Simulation summary

compound  symmetry  case  functional  remark  result  experiment
In(001)  Im-3m  7.4 Å thick  PBEsol  doubtful  work function 4.1 eV  In (I4/mmm): work function 4.15 eV (polycrystal)
KH  Fm-3m  (001) surface, 5.6 Å film  revPBE  doubtful: the cell, or its vacuum, may be too small for this result  electron affinity 0.8 eV  -
KI(110)  Pm-3m  6.1 Å thick  PBE  -  computed band gap 3.1 eV  bulk KI (Fm-3m): optical gap 5.8 eV (lowest absorption peak)
PtCuAl4(100)  I422  6.0 Å thick  PET-OMAD-S (machine-learned potential)  -  surface energy 1.5 J/m2  -
Co5Pt(001)  P2/m  18.4 Å thick  PBEsol  -  mean distance to the nearest neighbour 2.446 Å; distance between the film's outermost nuclei 16.40 Å; shortest distance between two atoms 2.408 Å  -
Na2TaNbO6  R3  -  MACE-MPA-0+D3(BJ) (machine-learned potential)  -  bulk modulus 126 GPa  -
Ga2AlP3  -  thin film exposing the (010) face, ~12 Å thick ({110} of the parent cubic lattice), outermost P replaced by Sb  revPBE  -  ionization potential 4.2 eV  -
ReSTe  R3m  -  LDA (VWN)  -  density of states within about 0.2 eV of the Fermi level 0.744 states/eV per atom; mean Fermi velocity 3.246 10⁵ m/s  -
MgHf2O5(010)  Cmcm  10.4 Å thick  r²SCAN  -  ionization potential 7.5 eV  -
Li3Zn2SbO6(010)  C2/m  4.5 Å thick  LDA  -  electron affinity 3.5 eV  -
Li15Si4  I-43d  neutral Li vacancy (12-fold site), periodic cell with 38 atoms  rSCAN  doubtful  density of states within about 0.4 eV of the Fermi level 0.298 states/eV per atom  -
Co2Ag2SiGe3  Pm  -  PBE  -  volume 16 Å³/atom  -
CoNi2Al3  P21/m  -  PBEsol  -  lattice constant a 4.935 Å; lattice constant b 4.019 Å; lattice constant c 7.009 Å; density 6.146 g/cm³; mean distance to the nearest neighbour 2.453 Å; β of the conventional cell 90.37 °  -
SrGaSiH(11-20)  P3m1  6.3 Å thick  PBE  -  work function 3.9 eV  -
2H-AgGaO2  P63/mmc  neutral Ga interstitial, 32-atom supercell, elemental reference states  PET-OMat-S (machine-learned potential)  -  formation energy 2.2 eV  -
NaLiAl2O4  Pc  -  PBE  -  lattice constant a 5.095 Å; lattice constant b 6.840 Å; lattice constant c 5.426 Å  -
SiP  -  neutral antisite Si on the P sublattice (site 1 of 3) in a sheet, P-rich case, periodic cell with 36 atoms  MACE-MPA-0 (machine-learned potential)  -  formation energy 1.5 eV  -
NbW(010)  Cmme  9.1 Å thick  PBEsol  -  surface energy 3.0 J/m2  -
In2Ga2Te2SeS  -  sheet  PBEsol  -  ionization potential 5.5 eV  -
4H-SiC  P63mc  (10-10) surface, 10.7 Å film, hydrogen-capped  PBE+D4  -  ionization potential 5.0 eV  -
WAlN2  P3m1  -  PBEsol  -  lattice constant a 2.971 Å; lattice constant c 5.772 Å; density 8.988 g/cm³; mean distance to the nearest neighbour 1.894 Å; shortest distance between two atoms 1.841 Å  -
Ga2SeS  P-3m1  -  PBE+D3(BJ)  -  volume 23 Å³/atom  -
ZrSeF2  P4/mmm  -  revPBE  -  computed widest gap near the Fermi level 0.768 eV; computed gap between filled and empty levels 0.768 eV  -
1T-NbS2  -  neutral Nb vacancy, +1% biaxial strain in the (0001) plane, 27-atom supercell  GFN1-xTB (tight binding)  doubtful: it relaxed to a cell whose proportions differ from the given one's by over 8%  density of states within about 0.4 eV of the Fermi level 1.082 states/eV per atom  -
Nb4CoP  P4/mcc  neutral P vacancy, 24-atom cell, from the pure elements  PBE  -  formation energy 3.1 eV  -
In6Se5S  Cm  nanosheet, 2-layer  RPBE  -  computed band gap 1.2 eV  -
wurtzite MgO(10-10)  P63mc  8.6 Å thick  PBE  -  ionization potential 5.2 eV  MgO (Fm-3m): ionisation energy 9.1 eV (UPS)
Al5As4Sb  I-4  substitutional Te on the Sb site, substitution level 1/4  PBE  -  substitution energy 0.5 eV  -
Sb4S3Se3  Pmc21  nanosheet, 2-layer  PBE0@PBE  doubtful  electron affinity 3.7 eV  -
GeAlAsSe  P4/mmm  (110) surface, 11.0 Å film  PBE  -  density of states within about 0.2 eV of the Fermi level 0.215 states/eV per atom  -
cubic La2O3  -  -  PBEsol  -  computed widest gap near the Fermi level 3.442 eV; computed gap between filled and empty levels 3.442 eV  La2O3 (C-form, Ia-3): optical gap 5.6 eV (film, onset of strong absorption, UV absorption edge)
Al2InGaTeSe3  -  substitutional Pb on the Al site (next to 1 Ga and 3 Se) in a sheet, substitution level 1/8  PBEsol+D3(BJ)  doubtful  work function 4.8 eV  -